Simulation summary

At the PBE level, rhombohedral Mg2TaVO6 (space group #146) shows a largest site-resolved magnetic moment of 1.37 Bohr magnetons, a magnetisation μ0M of 0.00 T and an energy advantage of parallel spin alignment over the best alternative arrangement of -2 meV per magnetic atom.

According to r2SCAN, rhombohedral NaCu4Se3 (space group #166) has a formation energy of -0.39 eV per atom.

At the r2SCAN+U level, PbCoCl4 (space group I-42d) shows a crystallographic density Dx of 4.02 g cm⁻³ and an energy above the lowest-energy combination of other phases of 42 meV per atom.

At the PBE level, perovskite NdCrO3 (remark: 4f levels left out) shows a theoretical minimum direct energy gap of 1.50 eV. As measured, NdCrO3 (Pnma) has an optical gap of 3.1 eV (at room temperature, from a Tauc plot of absorption, on a polycrystal).

According to r2SCAN, monoclinic KMoF4 (space group #4) has a largest altermagnetic band splitting of 0.05 eV and an E(lowest non-altermagnetic order) − E(lowest altermagnetic order) of 0.0 meV per magnetic atom.

At the r2SCAN+rVV10 level, rhombohedral U6Ni6Sb5As3 (space group #146) shows a formation energy of -0.69 eV per atom.

According to r2SCAN+rVV10, monoclinic Na2IrO4 (space group #15) has a formation energy of -1.29 eV per atom.

According to HSE06+D3, triclinic H4POBr (space group #1) has a theoretical E_gap of 4.56 eV.

At the r2SCAN level, tetragonal GdNi2Si2 (space group #139) shows a crystallographic density Dx of 7.33 g cm⁻³, an energy above the lowest-energy combination of other phases of -55 meV per atom, a cohesive energy (E_coh) of 5.37 eV per atom and a density of states at the Fermi energy of 0.62 per eV per atom.

According to r2SCAN, monoclinic Ba4Zn2Fe2O9 (space group #5) has a largest altermagnetic band splitting of 0.38 eV, an average altermagnetic spin splitting of 0.084 eV and an E(lowest non-altermagnetic order) − E(lowest altermagnetic order) of 0.5 meV per magnetic atom.

At the r2SCAN level, Mg2Ti2C (space group R-3m) (no spin) shows a G of 44 GPa and a Young's modulus of elasticity of 113 GPa.

At the PBE level, half-Heusler ScAuSn (without spin polarization) shows a crystallographic density Dx of 8.67 g cm⁻³ and a cohesive energy (E_coh) of 4.22 eV per atom.

At the r2SCAN level, cubic perovskite BaNbO3 (space group Pm-3m) shows a crystallographic density Dx of 6.70 g cm⁻³, an energy above the lowest-energy combination of other phases of -21 meV per atom and a cohesive energy (E_coh) of 6.51 eV per atom.

According to HSE06, Cs3Er2F9 (space group R3m) (remark: 4f levels left out) has a theoretical minimum direct energy gap of 8.98 eV.

According to HSE06, hexagonal FeWN2 (space group #194) has a theoretical minimum direct energy gap of 1.53 eV.

At the PBE level, monoclinic CoAsO4 (space group #14) shows a net magnetization of 0.00 Bohr magnetons per atom.

According to r2SCAN, Li3CuB3O7 (space group P-1) has a cell volume per atom of 9.7 Å3/atom.

At the r2SCAN+U level, monoclinic Cr3V2O10 (space group #12) shows a net magnetization of 0.53 Bohr magnetons per atom.

At the HSE06 level, rhombohedral PBr4 (space group #166) shows a theoretical minimum direct energy gap of 2.41 eV.

According to r2SCAN, CeNb6Ru3 (space group C2/m) has a net magnetization of 0.00 Bohr magnetons per atom.

At the r2SCAN level, cubic Nb6GaAl (space group #200) shows a formation energy of -0.23 eV per atom.

At the r2SCAN level, V3MoO8 (space group Cmmm) shows a net magnetization of 0.42 Bohr magnetons per atom.

At the r2SCAN level, trigonal Tl2Fe3O3(SO4)2 (space group #150) shows a largest site-resolved magnetic moment of 3.59 Bohr magnetons, a magnetisation μ0M of 0.16 T, an absolute spin polarisation at the Fermi level of 96 % and an energy advantage of parallel spin alignment over the best alternative arrangement of -175.1 meV per magnetic atom.

At the r2SCAN level, tetragonal SrPbRu2O6 (space group #139) shows a largest site-resolved magnetic moment of 1.11 Bohr magnetons, a magnetisation μ0M of 0.38 T, an absolute spin polarisation at the Fermi level of 100 % and an energy advantage of parallel spin alignment over the best alternative arrangement of 82 meV per magnetic atom.